Bulk modulus, by material and method

Cs2AgBiBr6 (Fm-3m). Calculations give 26.3 GPa with optB86b-vdW, 20.69 GPa with PET-OMat-S (machine-learned potential), 26.5 GPa with r2SCAN+D3, 26.87 GPa with GGA-PBEsol and 21.2 GPa with HSE. In the lab it is 27.3 GPa.

Te (P3121). Calculations give 36.56 GPa with GGA-PBEsol, 19.5 GPa with RPBE, 16.27 GPa with r²SCAN, 39.92 GPa with DFT-LDA and 46.73 GPa with GGA-PBE. In the lab it is 23.3 GPa (298 K), 19 GPa, 23 GPa (298 K, isothermal) and 23.02 GPa (hexagonal).

RbCdF3 (Pm-3m). Calculations give 54.95 GPa with GGA-PBE, 46.78 GPa with RPBE and 54.04 GPa with SevenNet-0 (machine-learned potential). Measurements give 61.4 GPa (adiabatic).

BaFCl (P4/nmm). Calculations give 55.81 GPa with DFT-LDA and 37.75 GPa with SevenNet-l3i5 (machine-learned potential). Experiment gives 62 GPa, 45 GPa (powder, high-pressure X-ray diffraction) and 44 GPa (single crystal, 298 K, ultrasonic pulse echo and Brillouin scattering).

AgI (F-43m). Calculations give 37.26 GPa with WC, 26.01 GPa with GGA-PBE, 41.87 GPa with GFN1-xTB (tight binding), 29 GPa with r²SCAN and 34.43 GPa with GGA-PBEsol. Measurements give 24.3 GPa (zincblende).

MnRhP (P-62m). Calculations give 169 GPa with r²SCAN, 209.3 GPa with GGA-PBEsol and 196.7 GPa with SevenNet-l3i5 (machine-learned potential). Measurements give 213.5 GPa (high-pressure X-ray diffraction).

TlF (Pbcm). Calculations give 23 GPa with r2SCAN+rVV10. Measurements give 19.1 GPa.

Ti2AlN MAX phase. Calculations give 155.6 GPa with GGA-PBE, 176 GPa with HSE, 174 GPa with DFT-LDA, 178 GPa with PBE0 and 165.9 GPa with GGA-PBEsol. Measurements give 169 GPa (powder, synchrotron X-ray diffraction in a diamond anvil cell to about 50 GPa).

Sm2Ir2O7 pyrochlore. Calculations give 207 GPa with r²SCAN. In the lab it is 198.4 GPa (cubic pyrochlore, 300 K, high-pressure synchrotron powder XRD) and 200.7 GPa (pyrochlore, powder, 300 K, high-pressure synchrotron XRD).

MgWO4 (P2/c). Calculations give 131 GPa with r²SCAN. Measurements give 144 GPa (single crystal, high-pressure single-crystal diffraction of Macavei and Schulz) and 160 GPa (wolframite, powder, high-pressure x-ray diffraction).

r-BN. Calculations give 146 GPa with r2SCAN+rVV10, 143.3 GPa with DFT-LDA, 125.7 GPa with GFN1-xTB (tight binding), 131 GPa with r²SCAN and 140 GPa with rev-vdW-DF2. Measurements give 33.4 GPa (rhombohedral, energy-dispersive XRD).

UNi2Al3 (P6/mmm). Calculations give 126 GPa with r²SCAN. In the lab it is 150 GPa (powder, 295 K, synchrotron XRD in diamond anvil cell).

KBe2(BO3)F2 (R-3c). Calculations give 55 GPa with r2SCAN+rVV10 and 53.8 GPa with r²SCAN. Experiment gives 31 GPa (synchrotron powder XRD to 10.2 GPa).

CO2 (I-42d). Calculations give 131.2 GPa with MACE-MPA-0 (machine-learned potential), 160 GPa with r²SCAN, 147.6 GPa with GGA-PBEsol, 161.2 GPa with HSE and 161.1 GPa with DFT-LDA. In the lab it is 114 GPa (V (partially collapsed β-cristobalite), EOS fit to data up to 120 GPa, XRD equation of state) and 136 GPa (V (partially collapsed β-cristobalite), EOS fit to 8-65 GPa data, XRD equation of state).

PdSn4 (Ccce). Calculations give 70 GPa with r2SCAN+rVV10, 56 GPa with GGA-PBE, 68 GPa with GGA-PBEsol and 65 GPa with r²SCAN. Experiment gives 89 GPa (powder).

rhombohedral Bi (R-3m). Calculations give 28.6 GPa with r2SCAN+D4, Reuss's bound, as under hydrostatic pressure, 30.9 GPa with PBE0, 29.1 GPa with GGA-PBE, 28.8 GPa with r²SCAN and 46.2 GPa with HSE06+D3. Experiment gives 33 GPa (298 K) and 31.3 GPa (cast).